Cu3Co4O12 (space group Im-3, no. 204)
functional: r2SCAN+U
cell volume per atom: 9.1 A^3/atom

Cr2Rh (space group Fd-3m, no. 227)
functional: r²SCAN
cell volume per atom: 12.1 A^3/atom

YNi2RuB (space group P4/mmm, no. 123)
functional: r²SCAN
cell volume per atom: 13.2 A^3/atom

CuC8H16S4Br (space group I4, no. 79)
functional: r2SCAN+rVV10
cell volume per atom: 10.1 A^3/atom
experiment: volume = 10.49 Å³/atom (150 K, diffraction)